DFT results

GGA-PBE gives wurtzite boron nitride (+3% biaxial strain in the (0001) plane, other dimensions held) (remark: without LO-TO splitting) a highest zone-center phonon of 1076 cm⁻¹. In the lab, unstrained BN (hexagonal, AA' stacking, P63/mmc) shows a highest zone-centre phonon of 1367 cm⁻¹ (infrared spectroscopy). TPSS predicts that Cs2 O3 Pb1 (Cmc2$_1$, orthorhombic) (at 2 GPa) (remark: doubtful) has a hole mass (harmonic mean over directions) of 2.902 m_e. GGA-PBE gives nickelous oxide (R-3m, rhombohedral) (+1.5% biaxial strain in the (0001) plane) a largest spin moment on one atom of 1.350 μB, an energy relative to the unstrained cell of 3.106 meV/atom and a mean in-plane stress, positive in tension of 3.656 GPa. In experiments on unstrained NiO (NaCl type, rhombohedrally distorted, R-3m), the ordered moment is 1.8 μB (for Ni). GGA-PBEsol gives Mo3 N7 Ti4 (C2/m, monoclinic) (on the lattice of Zr3Ti4N7) a density of states within about 0.4 eV of the Fermi level of 0.441 states/eV per atom. r²SCAN predicts that cryolite-type trisodium hexafluorochromate has a largest spin moment on one atom of 2.870 μB. rev-vdW-DF2 gives Ga1 Si2 V1 (R3m, rhombohedral) a density of states within about 0.2 eV of the Fermi level of 0.866 states/eV per atom and a mean Fermi velocity of 4.206 10⁵ m/s. r²SCAN predicts that Pb4C3Ge (P-4m2) (+2% biaxial strain in the (001) plane, other dimensions held) (remark: doubtful) has an energy relative to the unstrained cell of 7.925 meV/atom. GGA-PBE predicts that Cd1 N2 Si1 (R3m, rhombohedral) (remark: without LO-TO splitting) has a highest zone-center phonon of 1040 cm⁻¹. r²SCAN gives TiAlAs (Fdd2) a volume of 16 Å³ per atom. GGA-PBEsol gives ordered Hf$_{0.25}$Zr$_{0.75}$O$_2$ (Pmm2, orthorhombic) (-0.8% uniaxial strain along [010]) a lattice constant a of 3.596 Å, a lattice constant b of 7.098 Å, a lattice constant c of 5.169 Å, a density of 7.303 g/cm³, a mean distance to the nearest neighbour of 2.067 Å and a shortest distance from O to its first shell of neighbours of 2.055 Å. GGA-PBE gives sphalerite (zinc monosulfide) (-0.8% uniaxial strain along [110]) a lowest optical phonon at the zone centre (negative if imaginary) of 261.7 cm⁻¹, a mean electronic relative permittivity of 6.000 and a long-wavelength refractive index (mean over directions) of 2.449. Experiment gives unstrained ZnS (sphalerite, F-43m) an electronic permittivity of 5.2 and a refractive index of 2.37 (at 589 nm). PET-OMat-S+D3(BJ) (machine-learned potential) gives Sc3GaN4 (R-3m) (+1.5% uniaxial strain along [11-20]) an energy relative to the unstrained cell of 2.332 meV/atom and a uniaxial stress, positive in tension of 4.546 GPa. GGA-PBEsol predicts that pyrochlore calcium pyrotantalate has a volume of 13 Å³ per atom. Measurements on it find a volume of 12.67 Å³/atom (diffraction). BLYP predicts that ordered Ti$_{0.5}$Zr$_{0.5}$O$_2$ (P-4m2, tetragonal) has a formation energy of -3.3 eV per atom. In the lab, ZrTiO4 (Pbcn) shows a formation enthalpy of -2024.1 kJ/mol (298 K). r²SCAN gives Ni6BSi2 (P-62m) (+1.6% biaxial strain in the (10-10) plane) a density of states within about 0.2 eV of the Fermi level of 0.411 states/eV per atom. GGA-PBE predicts that rutile GeO2 (P42/mnm) (-2% biaxial strain in the (001) plane) has a lattice constant a of 4.396 Å, a lattice constant c of 2.946 Å, a density of 6.101 g/cm³, a mean distance to the nearest neighbour of 1.900 Å, a shortest distance from Ge to its first shell of neighbours of 1.900 Å and a longest distance from Ge to its first shell of neighbours of 1.906 Å. Experimentally, unstrained GeO2 (argutite (tetragonal), P42/mnm) has a = 4.395, c = 2.852 Å. Experimentally, unstrained GeO2 (α, tetragonal, P42/mnm) has a density of 6.239 g/cm³ (293 K). MACE-MPA-0 (machine-learned potential) gives Cu4 K1 Se3 (P4/mmm, tetragonal) (+2.4% uniaxial strain along [100], other dimensions held) an energy relative to the unstrained cell of 2.028 meV/atom and a uniaxial stress, positive in tension of 1.310 GPa. GGA-PBE predicts that a two-dimensional (2D) nanosheet of Ga1 In1 Te3 has a mean in-plane Young's modulus of the sheet of 47.47 N/m. TPSS predicts that Sc2In2GaN5 (R3m) (+1.5% biaxial strain in the (0001) plane, other dimensions held) has a calculated smallest direct gap of 1.843 eV. GGA-PBEsol gives ordered Cd$_{0.8}$Zn$_{0.2}$S$_{0.6}$Se$_{0.4}$ (R3m, rhombohedral) (+0.8% biaxial strain in the (0001) plane) a hole mass (harmonic mean over directions) of 0.238 m_e, an energy relative to the unstrained cell of 0.728 meV/atom and a mean in-plane stress, positive in tension of 0.744 GPa. SevenNet-l3i5 (machine-learned potential) predicts that SnSiO4 (C2221) has a bulk modulus of 8 GPa. DFT-LDA gives ordered Sr$_{0.5}$Ca$_{0.5}$Zr$_{0.5}$Ti$_{0.5}$O$_3$ (I-4, tetragonal) (-2% uniaxial strain along [100]) a lattice constant c of 8.021 Å, a density of 5.077 g/cm³, a mean distance to the nearest neighbour of 2.048 Å, a shortest distance from Ti to its first shell of neighbours of 1.921 Å, a longest distance from Ti to its first shell of neighbours of 1.951 Å and a mean transverse strain of 0.535 %. PBE+D3(BJ) predicts that Te3O4 (Pmmm) has a density of 4.897 g/cm³, a mean distance to the nearest neighbour of 2.086 Å, a lattice constant a of 5.497 Å, a lattice constant b of 6.425 Å, a lattice constant c of 8.580 Å and a mean distance from the Te site to its first shell of neighbours of 2.101 Å. MACE-MPA-0 (machine-learned potential) gives Co6 Ni5 Rh1 (P3m1, trigonal) (+1.6% uniaxial strain along [0001], other dimensions held) an energy relative to the unstrained cell of 3.217 meV/atom and a uniaxial stress, positive in tension of 5.571 GPa.